PET-MAD-S 1.6+D3(BJ) (machine-learned potential) gives C9H8INO2S (P-1, #2) a V/N of 12 A^3/atom. In experiments on it, the volume is 12.69 Å³/atom (298 K, diffraction). PBEsol gives Mg4 Pb2 S1 Se5 (P3m1, #156) a V/N of 29 A^3/atom. r2SCAN gives Au1 Cu1 Pd4 Sn2 (Pmmm, #47) (-4.5% biaxial strain in the (001) plane) a V/N of 16 A^3/atom. PET-OMat-S (machine-learned potential) gives Fe12 Ni1 Pd3 (Pm-3m, #221) a V/N of 13 A^3/atom. PBE0 predicts that Al1 Fe1 Ga1 (I4mm, #107) has a V/N of 12 A^3/atom. r2SCAN+D3(BJ) gives AlSe (P63mc) a V/N of 25 A^3/atom. MACE-MPA-0 (machine-learned potential) gives USiS (P4/nmm) a V/N of 19 A^3/atom. Experimentally, it has a volume of 19.59 Å³/atom (diffraction). optPBE-vdW predicts that Bi1 Se3 Sn1 (R-3, #148) has a V/N of 31 A^3/atom. MACE-MPA-0 (machine-learned potential) gives Ag1 In4 Ni1 (P4/mmm, #123) (+1% biaxial strain in the (001) plane) a V/N of 21 A^3/atom. rVV10 gives C26H17I2NO4 (P-1, #2) a V/N of 11 A^3/atom. PET-OMat-S (machine-learned potential) predicts that C2 Cr4 Ga1 Ni1 (P-6m2, #187) (-0.75% uniaxial strain along [11-20]) has a V/N of 11 A^3/atom. MACE-MPA-0 (machine-learned potential) gives Al3 Cu2 Pd1 (P4/mmm, #123) (+1.6% biaxial strain in the (001) plane) a V/N of 14 A^3/atom. HSE06 gives Bi1 Hf2 Sb1 Ti2 (I4mm, #107) a V/N of 21 A^3/atom. r2SCAN gives Sr2SnH8 (C2/m) (-1% biaxial strain in the (001) plane) a V/N of 14 A^3/atom. r2SCAN gives TaW2Mo5 (P4/mmm) a V/N of 16 A^3/atom. r2SCAN+D3(BJ) predicts that ordered ZrS0.2Se1.8 (P3m1, #156) (-1% biaxial strain in the (0001) plane) has a V/N of 25 A^3/atom.